* CdZn₃O₄ [P4̄3m, #215]: DFT (r2SCAN) hole mass (harmonic mean over directions) 0.381 m_e
* Al₂ScInO₆ [R3, #146]: hybrid DFT (HSE06) (remark: doubtful: it includes the strain energy of another functional's geometry) energy of mixing from InSc3O6 and InAl3O6 in the R3 structure 8.188 meV/atom
* Ti2CN [R-3m], (11-20) surface, 4.5 Å film: DFT (r2SCAN) work function 3.8 eV
* CrGe₂Se₃ [Immm, #71]: DFT (r2SCAN) density of states within about 0.4 eV of the Fermi level 0.257 states/eV per atom, spin polarisation near the Fermi level 97.97 %, largest spin moment on one atom 3.846 μB
* Td-IrTaTe₄: r²SCAN+D3(BJ) volume 27 Å³ per atom
* Ga₂La [P6/mmm, #191], Oᵢ⁰, in the gallium-rich limit, using a cell of 24 atoms: DFT (LDA) (remark: doubtful: it includes the strain energy of another functional's geometry) formation energy -3.9 eV
* SnSi₃ [C2/m, #12]: DFT-PBEsol elastic Debye temperature 418.7 K
* Ge₂SSe [P2₁/m, #11], nanosheet, layer count 1: rVV10 calculated smallest direct gap 1.517 eV; vs observed: bulk Ge2SSe (alloy, Pnma): smallest direct gap = 1.38 eV (polarised absorption and photoreflectance)
* Si7C [R3], As substituting for C, 1 in 4: DFT (r2SCAN) substitution energy -0.8 eV
* VFeLuO₄ [R3m, #160], v_Fe⁰, 28-atom simulation cell: DFT-PBE mean outward shift of the defect site's first shell of neighbours 0.228 Å, largest shift of a host atom 0.253 Å
* MgRbBO₃ [P6₃/mmc, #194], V_Rb⁰, 36-atom simulation cell: DFT (r2SCAN) mean outward shift of the defect site's first shell of neighbours -0.064 Å, largest shift of a host atom 0.136 Å
* TiZr₃O₈ [I4̄2m, #121]: DFT (LDA) volume 11 Å³ per atom
* GaTlSeS [Fmmm, #69]: DFT-PBEsol electron effective mass 0.32 electron masses
* AgAl3 [C2/m], (001) surface, 5.0 Å film: DFT-PBE surface energy 0.7 J/m²
* YLu₃O₆ [Pm, #6]: hybrid DFT (HSE06) calculated band gap 5.8 eV
* AlGaIn₄P₆ [Pm, #6]: PET-OMat-S (machine-learned potential) longitudinal speed of sound in a polycrystal 5.149 km/s, transverse speed of sound in a polycrystal 2.893 km/s, elastic Debye temperature 330.3 K
* Al₃GaAs₄ [R3m, #160], Si_Al (site 1 of 3), 8.33% Si doping: DFT-PBEsol lattice constant a 4.017 Å, lattice constant c 39.19 Å, mean distance from the doped site to its 4 nearest neighbours 2.425 Å, change in volume per atom -0.205 %
* WSeTe [P6₃mc, #186], nanosheet, 2-layer slab: hybrid DFT (HSE06) calculated smallest direct gap 1.381 eV
* CuBa₂O₃ [Immm, #71], (001) slab, 19.4-Å-thick slab: DFT-PBEsol work function 1.7 eV
* Rb2Cu2Cl3Br3 [Cm]: DFT-PBEsol mean distance from Rb to its 11 nearest neighbours 3.547 Å
* HfSe₂, Br_Se in a sheet, 12.5% Br doping: DFT-PBEsol (remark: doubtful) work function 5.0 eV
* NbMoN2 [Pmm2], C substituting for N (next to 2 Mo and 4 Nb), 12.5% C: DFT-PBEsol lattice constant a 2.826 Å, lattice constant b 2.900 Å, lattice constant c 5.021 Å, mean distance from the doped site to its 6 nearest neighbours 2.190 Å, change in volume per atom 0.435 %
* dhcp Co: DFT-PBEsol magnetic moment 1.6 μB per atom; vs observed: Co (fcc, Fm-3m): saturation moment per atom = 1.7 μB (bulk phase value)
* hexagonal BiNa₃ [P6₃/mmc, #194], (0001) slab, 4.8-Å-thick slab: DFT (LDA) surface energy 0.3 J/m²